## hexagonal La2Zn6Ge3 (P-62m), Al-for-Zn substitution (7-fold site), substitution level 1/18
r2SCAN results
cell parameter a: 7.683 angstrom
unit-cell edge length c: 4.132 angstrom
mean dopant–neighbour distance over the 7 closest atoms: 2.737 angstrom
ΔV/V (per-atom volumes): 0.198 %

## SrRhPdP2 (I-4m2), Li substituting for Pd, 1 in 5
PBEsol results
density of states N(E) averaged over approximately EF ± 0.4 eV: 0.551 states/eV per atom

## rhombohedral tricalcium tungstate (Ca3WO6) (R-3), Br-for-O substitution (site 2 of 2), substitution level 1/24
PBEsol results
net spin magnetic moment per cell: 1 μB
maximum site-projected spin moment: 0.144 μB

## cubic V3Ga2C (P4132)
PBEsol results
enthalpy of formation: -0.5 eV per atom

## YPt2GaGe (P4/nmm), (100) surface, 8.3 Å film
HSE06 results
remark: doubtful
density of states N(E) averaged over approximately EF ± 0.2 eV: 0.377 states/eV per atom

## SnSSe (F-43m), Cl substituting for S, 1 in 16
r2SCAN results
remark: doubtful
substitution energy E_sub: -0.7 eV

## tetragonal SrRu2Ge2 (I4/mmm), (101) slab, thickness t = 4.0 Å
WC results
calculated bandgap: 0.0 eV

## tetragonal Ti5AlSb2 (I4/mcm), (101) slab, thickness t = 4.6 Å
vdW-DF-cx results
remark: doubtful: it includes the strain energy of another functional's geometry
γ_surf: 1.8 J/m2

## monoclinic MgCdTe2 (Cm), (010) slab, thickness t = 4.6 Å
BLYP results
calculated bandgap: 2.6 eV

## rhombohedral La8As5S3 (R-3m)
r2SCAN-L results
enthalpy of formation: -2.0 eV per atom

## Pd6ZnSi (I4/mmm), (100) surface, 8.1 Å film
HSE06 results
electron work function: 4.8 eV

## triclinic In2GaAl3As6 (P1), Tl-for-Al substitution (site 2 of 3), substitution level 1/12
PET-OMAD-S (machine-learned potential) results
substitution energy E_sub: 1.3 eV

## Ta2WMn (P4/mmm), (110) surface, 8.8 Å film
PBEsol results
density of states N(E) averaged over approximately EF ± 0.2 eV: 0.896 states/eV per atom

## BaSrCa6Se8 (Imm2)
PBEsol results
calculated bandgap: 1.8 eV

## In2Se (Cmcm), (001) surface, 6.0 Å film
SOGGA results
calculated bandgap: 0.0 eV

## trigonal InSbSSe2 (P3m1)
PET-OMat-S+D3(BJ) (machine-learned potential) results
remark: without LO-TO splitting
maximum zone-center phonon frequency (no LO-TO splitting): 222 cm-1

## monoclinic In4PAsBiSb (Pm)
PET-OMAD-S (machine-learned potential) results
polycrystalline transverse sound velocity: 1.782 km/s
Debye temperature from elastic wave velocities: 188.7 K

## Rh2Pd13 (P-1), Ag substituting for Rh, 1 in 4
HISS results
remark: doubtful
net spin magnetic moment per cell: 15.78 μB
maximum site-projected spin moment: 1.797 μB

## L21 TaCo2Al, Y-for-Ta substitution, substitution level 1/8
PBEsol+DMFT results
largest long-lived d-shell local moment in the paramagnetic state: 0.515 μB
maximum instantaneous local moment of a d shell: 1.459 μB

## rhombohedral KO3I (R3m)
SCAN results
mean atomic volume: 17 Å^3/atom
expt.: KO3I (P1): volume 17.78 Å³/atom (diffraction)

## orthorhombic NbPtSi (Pnma)
PBEsol results
mean atomic volume: 15 Å^3/atom
expt.: volume 15.00 Å³/atom (diffraction)

## Ta7NbN8 (C2), O substituting for N (site 4 of 4), 1 in 24
HSE06 results
calculated electronic gap between occupied and empty levels: 0.000 eV

## orthorhombic MgVO3 (Cmcm), Bi-for-Mg substitution, substitution level 1/6
r2SCAN+rVV10 results
net spin magnetic moment per cell: 7 μB
maximum site-projected spin moment: 0.814 μB

## tetragonal V2MoAu (P4/mmm), neutral vanadium-on-Au antisite defect, simulation box of 32 atoms
rev-vdW-DF2 results
density of states N(E) averaged over approximately EF ± 0.4 eV: 1.096 states/eV per atom